{"compound": "Hg₃ZnTe₄", "space_group": "P4̄m2, no. 115", "system": "biaxially strained by +1.2% in the (001) plane", "method": "Stillinger-Weber (force field)", "E_strained − E_unstrained [meV atom⁻¹]": 1.586, "mean biaxial stress (tension positive) [GPa]": 0.651}
{"compound": "TiAlC₂", "space_group": "P4/mmm, no. 123", "method": "r2SCAN meta-GGA", "min. optical phonon freq. at Γ (imag. as negative) [1/cm]": 239.2}
{"compound": "TaNbO₅", "space_group": "Pm, no. 6", "system": "under uniaxial strain of -2% in the [001] direction", "method": "MACE-MPA-0 (machine-learned potential)", "volume per atom [Å3/atom]": 14}
{"compound": "Hg5S4Se", "space_group": "R3m", "method": "PET-OMAD-S (machine-learned potential)", "remark": "without LO-TO splitting", "maximum zone-center phonon frequency (no LO-TO splitting) [1/cm]": 277}
{"compound": "In2AlP3", "space_group": "I-4m2", "method": "MACE-MPA-0 (machine-learned potential)", "volume per atom [Å3/atom]": 24}
{"compound": "HfZrTi₂Se₈", "space_group": "Pm, no. 6", "method": "DFT (PBE)", "density ρ [g/cc]": 6.181, "average nearest-neighbour interatomic distance [angstrom]": 2.633, "a-axis lattice constant [angstrom]": 6.843, "b-axis length [angstrom]": 3.866, "c lattice constant [angstrom]": 10.64, "conventional-cell β [deg]": 107.9}
{"compound": "B2 ruthenium aluminide", "space_group": "Pm3̄m, no. 221", "method": "r2SCAN meta-GGA", "average DOS within approximately ±0.2 eV of the Fermi level [states/eV per atom]": 0.746, "mean Fermi velocity ⟨v_F⟩ [10⁵ m/s]": 5.872}
{"compound": "rutile ruthenium dioxide", "method": "GFN1-xTB (tight binding)", "volume per atom [Å3/atom]": 11, "observed": "volume = 10.45 Å³/atom (diffraction)"}
{"compound": "LiAgCl₂", "space_group": "R3̄m, no. 166", "method": "PBE+D3(BJ)", "remark": "doubtful: it includes the strain energy of another functional's geometry", "heat of formation [eV per atom]": -1.2}
{"compound": "zinc-blende InP", "space_group": "F-43m", "method": "Vashishta (force field)", "remark": "without LO-TO splitting", "maximum zone-center phonon frequency (no LO-TO splitting) [1/cm]": 320, "observed": "highest zone-centre phonon = 306.9 cm⁻¹ (zinc blende (B3), confocal micro-Raman)"}
{"compound": "w-boron nitride", "system": "biaxially strained by -1.5% in the (0001) plane", "method": "PBE0@PBE", "calculated lowest direct bandgap [eV]": 10.72, "observed": "BN (hexagonal (h-BN), P63/mmc): smallest direct gap = 6.45 eV (film, doped, 300 K, photocurrent excitation spectroscopy)"}
{"compound": "In₂AlN₃", "space_group": "I4̄m2, no. 119", "method": "DFT-LDA", "hole eff. mass (directional harmonic avg.) [mₑ]": 0.249, "shear modulus (VRH average) [GPa]": 65.89, "polycrystalline Young's modulus (Hill) [GPa]": 173.4, "C11 [GPa]": 271.3, "C12 [GPa]": 66.55}